FeB-type HfSi (Pnma) was studied in AM05, where its density of states within about 0.2 eV of the Fermi level equals 0.222 states/eV per atom.

Within DFT (PBEsol), C₄HfNbSi₂ (P3m1) (+1.5% [0001] uniaxial strain) is found to have a density of states within about 0.4 eV of the Fermi level of 0.269 states/eV per atom, an energy relative to the unstrained cell of 1.875 meV/atom and a uniaxial stress, positive in tension of 3.600 GPa.

Na2O (Pn-3m) (on the lattice of Ag2O) was studied in DFT (PBE), where its calculated smallest direct gap equals 0.820 eV.

CdFeSeTe (Pmmm) (on the lattice of CdFeSTe) was studied in DFT (PBEsol), where its density of states within about 0.4 eV of the Fermi level equals 0.916 states/eV per atom and its largest spin moment on one atom equals 2.879 μB.

Within DFT (PBEsol), Si₄Ti₂VZr (Pmm2) is found to have a longest distance from Zr to its first shell of neighbours of 3.015 Å.

Cd2SnZnO4 (Pm) (+1.2% biaxial strain in the (001) plane) was studied in PBE+D3(BJ), where its energy relative to the unstrained cell equals 1.411 meV/atom and its mean in-plane stress, positive in tension equals 1.305 GPa.

lanthanum tantalate (Cmmm) was studied in SevenNet-0 (machine-learned potential), where its energy of formation equals -3.10 eV/atom.

Within HSE06@PBE, GeSiO4 (Cmmm) (+3% biaxial strain in the (001) plane, other dimensions held) is found to have a calculated band gap of 4.37 eV.

AlAs₃Ga₂ (P3m1) (-2.25% (0001) biaxial strain) was studied in RPBE+D3(BJ), where its mean electron mass equals 0.07 m_e.

Within GLLB-SC, a sheet of GeP (+1.2% biaxial strain in its plane) (remark: doubtful) is found to have a mean electron mass of 0.29 m_e.

Within AM05, ordered CdS₀.₂₅Se₀.₅Te₀.₂₅ (Cm) (-1% [010] uniaxial strain) is found to have a mean electron mass of 0.06 m_e.

Within r2SCAN meta-GGA, Hg4S3Se (C2/m) (remark: doubtful) is found to have an energy of formation of -0.06 eV/atom.

Within DFT-LDA, anatase-type zirconium dioxide (I4₁/amd) is found to have a volume of 13.9 Å³/atom. When ZrO2 (P21/c) is measured, the volume is 11.70 Å³/atom (diffraction).

Co₂FeNi (P4mm) was studied in revPBE (remark: doubtful: it includes the strain energy of another functional's geometry), where its energy of formation equals -0.01 eV/atom.

Within DFT (PBEsol), ordered CsSn₀.₅Ge₀.₅Br₃ (P4/m) (+1.6% (100) biaxial strain) (remark: doubtful: the gap is so narrow that the bands may be inverted) is found to have a hole mass (harmonic mean over directions) of 0.043 m_e.

SbSeTeTl (Pmm2) (cell parameters taken from TlSbSTe) was studied in DFT-LDA (remark: doubtful), where its density of states within about 0.4 eV of the Fermi level equals 0.429 states/eV per atom.

Within GFN1-xTB (tight binding), InGa5P6 (P3m1) is found to have a bulk modulus of 71 GPa.

ordered HfS₀.₅Se₁.₅ (P3̄m1) (+1% (0001) biaxial strain) was studied in PBE+D3(BJ), where its volume equals 23.9 Å³/atom.

Within DFT (PBEsol), ordered Mg₀.₇₅Zn₀.₂₅S₀.₅Se₀.₅ (P3m1) (cell parameters taken from Cd₃ZnS₂Se₂) is found to have a hole mass (harmonic mean over directions) of 0.547 m_e.

AgAuZn₂ (Fm3̄m) was studied in DFT (PBE), where its lowest optical phonon at the zone centre (negative if imaginary) equals 89.09 cm⁻¹.

Within SevenNet-l3i5+D3(BJ) (machine-learned potential), ordered InTe₀.₃₇₅Se₀.₃₇₅S₀.₂₅ (Pm) (+2% (001) biaxial strain) is found to have an energy relative to the unstrained cell of 4.861 meV/atom and a mean in-plane stress, positive in tension of 1.220 GPa.

K2PdBr4 (I4/mmm) was studied in DFT (PBE) (remark: doubtful), where its density of states within about 0.2 eV of the Fermi level equals 0.215 states/eV per atom.

manganese chloride (C2/m) was studied in DFT-LDA, where its volume equals 20.5 Å³/atom.

Within DFT-LDA, Nb2S3Se (P-6m2) (P-6m2 order with 15% unlike pairs) (remark: doubtful: it includes the strain energy of another functional's geometry) is found to have an energy of formation of -1.28 eV/atom.